When FeCdO₃(010) (space group Pnma) is calculated with DFT (r2SCAN), the surface energy per unit area is 1.1 J/m^2.

We ran DFT (r2SCAN) on the (111) surface of L12 ZrPt3 (space group Pm-3m) and found that its electron work function is 5.0 eV.

In experiments on Cu4O3 (I41/amd), the volume is 12.09 Å³/atom (diffraction). When Cu₄O₃ (space group I4̄3d) is calculated with DFT (r2SCAN), the average volume per atom is 13 Å^3/atom.

As measured, MoF3 (R-3c) has an ordered moment of 3 μB (distorted ReO3 type, for Mo). When MoF3 (space group R-3c) is calculated with r²SCAN+U, the maximum on-site magnetic moment is 1.75 Bohr magnetons, the μ_0M_s is 0.00 T and the FM stabilisation energy against the most favourable competing order is -12 meV per magnetic atom.